Computed values

monoclinic As<sub>5</sub>Nb<sub>4</sub>Rh<sub>5</sub> (space group C2) / r²SCAN / length of lattice vector a 13.16 Å / lattice constant b 5.962 Å / c-axis lattice parameter 9.309 Å
orthorhombic CuP<sub>2</sub>Pd<sub>7</sub> (space group Fmmm) / r²SCAN / length of lattice vector a 5.545 Å / lattice constant b 5.547 Å / c-axis lattice parameter 19.21 Å
tetragonal Au<sub>2</sub>MgSc<sub>2</sub> (space group P4/mbm) / r²SCAN / length of lattice vector a 7.633 Å / c-axis lattice parameter 3.499 Å / crystallographic density D<sub>x</sub> 8.278 g/cm³ / mean nearest-neighbour distance 2.828 Å / closest atom–atom distance 2.795 Å
tetragonal Ni<sub>12</sub>Sb<sub>3</sub>Zn (space group P4/mmm), Ni-site Ag (Ag<sub>Ni</sub>) (site 3 of 5), Ag doping level: 4.17% / r²SCAN / length of lattice vector a 3.738 Å / c-axis lattice parameter 14.22 Å / ⟨d<sub>NN</sub>⟩ (dopant site, 12-fold coordination) 2.668 Å / change in cell volume per atom 2.158 %
Rh2Cu (space group P-3m1), Co substituting for Cu, 1 in 9 / r²SCAN / length of lattice vector a 2.665 Å / c-axis lattice parameter 6.413 Å / ⟨d<sub>NN</sub>⟩ (dopant site, 12-fold coordination) 2.637 Å / change in cell volume per atom 0.051 %
tetragonal Ni<sub>2</sub>Rh<sub>5</sub>Ru (space group I4/mmm), Ru-site Ag (Ag<sub>Ru</sub>), 1/4 substitution / r²SCAN / length of lattice vector a 5.317 Å / c-axis lattice parameter 7.489 Å / ⟨d<sub>NN</sub>⟩ (dopant site, 12-fold coordination) 2.709 Å / change in cell volume per atom 0.627 %
MoSi2-type AlAu<sub>2</sub> / r²SCAN / length of lattice vector a 3.336 Å
Ag2CdZn3Ga2S8 (space group P1), B substituting for Zn (site 3 of 3), 1 in 6 / PBEsol / length of lattice vector a 6.336 Å / lattice constant b 6.590 Å / c-axis lattice parameter 7.782 Å / ⟨d<sub>NN</sub>⟩ (dopant site, 4-fold coordination) 1.960 Å / change in cell volume per atom -2.002 %
rhombohedral MoS<sub>10</sub>Ta<sub>4</sub> (space group R3m), Ta-site vanadium (site 4 of 4), V doping level: 25% / r²SCAN+D3(BJ) / length of lattice vector a 3.270 Å / c-axis lattice parameter 90.95 Å / ⟨d<sub>NN</sub>⟩ (dopant site, 6-fold coordination) 2.382 Å / change in cell volume per atom -1.793 %
orthorhombic B<sub>3</sub>V<sub>2</sub> (space group Cmcm) / r²SCAN / length of lattice vector a 3.025 Å / lattice constant b 18.35 Å / c-axis lattice parameter 2.972 Å / crystallographic density D<sub>x</sub> 5.408 g/cm³ / mean nearest-neighbour distance 1.940 Å / mean nearest-neighbour (NN) distance of boron for a coordination number of 2 1.740 Å [lab value: a = 3.06, b = 18.429, c = 2.984 Å (diffraction, on the paper's own axes)]
Mg3Y3PtCuZn (space group P3) / r²SCAN / length of lattice vector a 7.563 Å / c-axis lattice parameter 3.960 Å
double perovskite strontium aluminum tantalate (space group Fm-3m), Al-site Hg (Hg<sub>Al</sub>), 1/4 substitution / r²SCAN / length of lattice vector a 7.915 Å / ⟨d<sub>NN</sub>⟩ (dopant site, 6-fold coordination) 2.142 Å / change in cell volume per atom 4.740 %
orthorhombic MgS<sub>2</sub>Sn (space group Pmmm) / r²SCAN / length of lattice vector a 3.827 Å / lattice constant b 5.614 Å / c-axis lattice parameter 11.89 Å
orthorhombic AgBa<sub>2</sub>Sb<sub>4</sub>Zn<sub>3</sub> (space group C222), Zn-site Al (Al<sub>Zn</sub>) (4-fold site), 1/9 substitution / PBEsol / length of lattice vector a 7.044 Å / lattice constant b 7.109 Å / c-axis lattice parameter 10.31 Å / ⟨d<sub>NN</sub>⟩ (dopant site, 4-fold coordination) 2.845 Å / change in cell volume per atom 0.705 %
Fr2TlRhF6 (space group Fm-3m), Pb substituting for Tl, 1 in 4 / r²SCAN / length of lattice vector a 9.259 Å / ⟨d<sub>NN</sub>⟩ (dopant site, 6-fold coordination) 2.497 Å / change in cell volume per atom -1.593 %
trigonal BiCsGaH (space group P3m1) / r²SCAN / length of lattice vector a 4.564 Å / c-axis lattice parameter 6.676 Å
rhombohedral Sb<sub>2</sub>SnTe<sub>4</sub> (space group R-3m) / rVV10 / length of lattice vector a 4.437 Å / c-axis lattice parameter 41.93 Å [lab value: a = 4.304, c = 41.739 Å (trigonal layered R-3m, 300 K, hexagonal setting, powder X-ray diffraction)]
tetragonal Sb<sub>2</sub>SiY<sub>4</sub> (space group I-42d), Y-site Lu (Lu<sub>Y</sub>), 1/16 substitution / r²SCAN / length of lattice vector a 8.961 Å / c-axis lattice parameter 9.260 Å / ⟨d<sub>NN</sub>⟩ (dopant site, 9-fold coordination) 3.250 Å / change in cell volume per atom -0.462 %
tetragonal HfIr<sub>9</sub>Sc<sub>2</sub> (space group P4/mmm) / r²SCAN / length of lattice vector a 3.925 Å / c-axis lattice parameter 11.79 Å
rhombohedral ClFr<sub>2</sub>H (space group R-3m) / r²SCAN / length of lattice vector a 4.830 Å / c-axis lattice parameter 23.96 Å
trigonal Mo<sub>2</sub>S<sub>6</sub>Sn (space group P3m1), S-site P (P<sub>S</sub>) (site 5 of 6), 1/24 substitution / r²SCAN+D3(BJ) / length of lattice vector a 3.317 Å / c-axis lattice parameter 18.17 Å / ⟨d<sub>NN</sub>⟩ (dopant site, 3-fold coordination) 2.435 Å / change in cell volume per atom -0.543 %
triclinic Pb<sub>7</sub>S<sub>2</sub>Se<sub>3</sub>Te<sub>2</sub> (space group P-1), Se-site Br (Br<sub>Se</sub>) (site 1 of 2), 1/6 substitution / r²SCAN / length of lattice vector a 4.436 Å / lattice constant b 7.713 Å / c-axis lattice parameter 13.19 Å / ⟨d<sub>NN</sub>⟩ (dopant site, 6-fold coordination) 3.272 Å / change in cell volume per atom 1.576 %
L12 GeNi<sub>3</sub> (space group Pm-3m) / r²SCAN / length of lattice vector a 3.533 Å / crystallographic density D<sub>x</sub> 9.368 g/cm³ / mean nearest-neighbour distance 2.498 Å / closest atom–atom distance 2.498 Å [lab value: a = 3.556 Å (Cu3Au type)]
MgHgSi2As4 (space group I-4) / r²SCAN / length of lattice vector a 5.901 Å / c-axis lattice parameter 10.88 Å
monoclinic CoPt<sub>3</sub>Si<sub>4</sub>Ti<sub>4</sub> (space group Pm), Pt-site Ag (Ag<sub>Pt</sub>) (site 2 of 3), 1/6 substitution / r²SCAN / length of lattice vector a 6.302 Å / lattice constant b 3.755 Å / c-axis lattice parameter 7.280 Å / ⟨d<sub>NN</sub>⟩ (dopant site, 4-fold coordination) 2.434 Å / change in cell volume per atom 0.671 %
tetragonal Cl<sub>2</sub>CsF<sub>2</sub>K (space group I4mm), Cs-site Ba (Ba<sub>Cs</sub>), 1/5 substitution / HSE06 / length of lattice vector a 3.994 Å / c-axis lattice parameter 19.80 Å / ⟨d<sub>NN</sub>⟩ (dopant site, 5-fold coordination) 2.553 Å / change in cell volume per atom -1.943 %
triclinic C<sub>4</sub>CrMoTi<sub>2</sub> (space group P-1) / r²SCAN / length of lattice vector a 3.034 Å / lattice constant b 5.232 Å / c-axis lattice parameter 5.269 Å
tetragonal Fe<sub>4</sub>Hf<sub>5</sub>Ta (space group P4/mmm) / r²SCAN / length of lattice vector a 3.130 Å / c-axis lattice parameter 16.54 Å / crystallographic density D<sub>x</sub> 13.29 g/cm³ / mean nearest-neighbour distance 2.735 Å / closest atom–atom distance 2.702 Å
WTi2SiC4 (space group Pm), P substituting for C (next to 1 Si, 2 Ti and 1 W), 1 in 16 / r²SCAN / length of lattice vector a 5.791 Å / lattice constant b 3.248 Å / c-axis lattice parameter 10.78 Å / ⟨d<sub>NN</sub>⟩ (dopant site, 4-fold coordination) 2.328 Å / change in cell volume per atom 2.634 %
wurtzite-stannite Cu<sub>2</sub>MgS<sub>4</sub>Si, Si-site Mo (Mo<sub>Si</sub>), 1/4 substitution / HSE06 / length of lattice vector a 7.619 Å / lattice constant b 6.497 Å / c-axis lattice parameter 6.227 Å / ⟨d<sub>NN</sub>⟩ (dopant site, 4-fold coordination) 2.295 Å / change in cell volume per atom 1.536 %
MoRu2Ni2 (space group Fmm2) / r²SCAN / length of lattice vector a 3.717 Å / lattice constant b 3.718 Å / c-axis lattice parameter 18.44 Å / crystallographic density D<sub>x</sub> 10.83 g/cm³ / mean nearest-neighbour distance 2.580 Å / mean nearest-neighbour (NN) distance of molybdenum for a coordination number of 12 2.669 Å
θ-Al2Cu (space group I4/mcm), Ir substituting for Cu, 6.25% Ir / r²SCAN / length of lattice vector a 6.022 Å / c-axis lattice parameter 4.794 Å / ⟨d<sub>NN</sub>⟩ (dopant site, 10-fold coordination) 2.546 Å / change in cell volume per atom 0.616 %